r²SCAN gives orthorhombic In₂RhY (Cmcm) a calculated band gap of 0.00 eV.
GGA-PBE predicts that D022 VPt3 (I4/mmm) has a formation energy of -0.46 eV per atom. As measured, it has a formation enthalpy of -0.284 eV/atom (direct synthesis calorimetry at 1473 K).